When BaAg2SiS4 in I222 is calculated with hybrid DFT (HSE06), the theoretical Eg (direct) is 2.24 eV and the theoretical E_gap with SO coupling is 1.96 eV. Measurements on BaAg2SiS4 (tetragonal, I-42m) find a band gap of 2.2 eV. Measurements on BaAg2SiS4 (I-42m) find a smallest direct gap of 2.7 eV (powder, diffuse reflectance).
When the (100) surface of CdInSbTe in Pmm2 is calculated with band alignment in G0W0 (on r2SCAN's bands), the G₀W₀ ionisation potential (IP) is 5.43 eV and the G0W0 electron affinity of the most stable surface is 4.82 eV.
When a (130)-oriented surface of CsRuS2 in C2/c is calculated with DFT (r2SCAN), the surface energy per unit area is 0.22 J/m2.
When HfTeO5 in C2/c is calculated with G0W0 from r2SCAN (with r2SCAN's spin-orbit coupling added), the theoretical minimum direct band gap (G0W0+SOC) is 4.73 eV and the theoretical G₀W₀+SOC gap difference Eg(direct) − Eg(fundamental) is 0.14 eV.
When CsAlO2 in Fd-3m is calculated with DFT (PBEsol), the calculated density is 4.77 g/cm3.
We ran RPBE on a (31-1)-oriented surface of Pd16B3 in C2/c and found that its surface energy per unit area is 1.27 J/m2.
When C40 VSi2 is calculated with a learned potential, quasi-harmonic to first order, on a structure that the potential relaxed and DFT didn't, the thermal expansion coefficient along the c axis at 300 K from a machine-learned potential is 7.1 10⁻⁶/K. In the lab, it shows a linear thermal expansion coefficient of 11.2 10⁻⁶/K (C40).
When Hf2NiAsP in P63/mmc is calculated with DFT (r2SCAN), the bulk modulus is 167 GPa.
We ran DFT (r2SCAN) on BaAg2In2 in Pnma and found that its modulus of rigidity is 16 GPa and its elastic modulus (E) is 43 GPa.
We ran DFT (r2SCAN) on Zr3GeO8 in I-42m (NM calculation) and found that its modulus of rigidity is 64.9 GPa and its elastic modulus (E) is 177 GPa.
We ran DD-r2SCANH with spin-orbit coupling on langasite-type Sr3Ga3TaSi2O14 and found that its theoretical VBM–CBM gap is 7.49 eV.
When a (121)-oriented surface of Ag2SiSeS2 in Imm2 is calculated with r2SCAN+rVV10, the surface energy per unit area is 0.45 J/m2.
When the (010) surface of Li5GaGe2O8 in Cc is calculated with DFT (r2SCAN), the surface energy per unit area is 0.97 J/m2.
We ran DFT (r2SCAN) on La12Ni6Au in Im-3 and found that its modulus of rigidity is 12 GPa and its elastic modulus (E) is 34 GPa.
When Rb2CN2 in C2/m is calculated with DFT (r2SCAN), the hole self-trapping energy is 0.47 eV and the hole hopping activation energy Ea is 0.17 eV.
When ScZr5N4 in C2/m (anion: N) is calculated with DFT (r2SCAN), the hydrolysis energy (forming NH3) is -3.12 eV per H₂O.
When neutral V_O in HfGe2O6 in C2/c is calculated with DFT (r2SCAN), the M_tot(with vacancy) − M_tot(pristine) is 0.00 Bohr magnetons.
When a single tin impurity atom in Hf2MoC3 in P-3m1 is calculated with DFT (r2SCAN), the enthalpy of solution of Sn is 3.44 eV, the solution energy of Sn at the solubility limit is 3.44 eV and the volume change per Sn solute atom is 6.9 Å3.
When a (0001)-oriented surface of SnSiTe3 in P-31m is calculated with r2SCAN+rVV10, the surface energy per unit area is 0.16 J/m2.
When Ba3GaN3 in P63/m is calculated with r2SCAN+rVV10, the magnetic moment per atom is 0.00 μB per atom.
We ran DFT (r2SCAN) on Ca3Ir2In2 in Pbcm and found that its formation enthalpy is -0.51 eV atom⁻¹.
We ran HSEsol on CaCd3Zn8Te12 in P1 and found that its mean atomic volume is 30.4 A^3/atom.
We ran DFT (r2SCAN) on Ti2NbSi in Cmcm and found that its calculated density is 5.52 g/cm3, its signed distance to the hull of all other phases (positive above) is 26 meV atom⁻¹, its crystal binding energy relative to isolated atoms is 5.63 eV atom⁻¹ and its DOS at the Fermi level is 0.66 per eV per atom.
We ran r2SCAN+rVV10 on the (101) surface of AgCuCdSnSe4 in I-4 and found that its surface energy per unit area is 0.56 J/m2.
When a (11-3)-oriented surface of Ti3VMo in C2/m is calculated with DFT (r2SCAN), the surface energy per unit area is 2.13 J/m2.
We ran DFT (r2SCAN) on KNi2S2 in P-3m1 and found that its formation enthalpy is -0.68 eV atom⁻¹.
When VNiAl in Cmcm is calculated with DFT (r2SCAN), the largest atomic magnetic moment is 0.99 Bohr magnetons, the μ0M is 0.00 T, the Fermi-level spin polarization magnitude is 0.00 % and the lowest energy among non-FM spin configurations, referenced to FM is -26 meV per magnetic atom.
When a (10-10)-oriented surface of Hf2GeP in P6_3/mmc is calculated with DFT (r2SCAN), the surface energy per unit area is 1.32 J/m2.
When inverse spinel MgIn2O4 in P4_122 is calculated with DFT (r2SCAN) (remark: without LO-TO splitting), the top zone-centre optical mode is 667 1/cm.
When CaMg14FeSi8O32 in P-1 is calculated with r2SCAN+U (remark: the magnetic order is undecided), the largest atomic magnetic moment is 3.49 Bohr magnetons, the μ0M is 0.08 T and the lowest energy among non-FM spin configurations, referenced to FM is 0.0 meV per magnetic atom.
When a (100)-oriented surface of LaBiS3 in Pnma is calculated with r2SCAN+rVV10, the valence band maximum below the vacuum level is 5.74 eV.
We ran DFT (r2SCAN) on AuBe8Ge7As16 in I-4 and found that its mean atomic volume is 19.9 A^3/atom.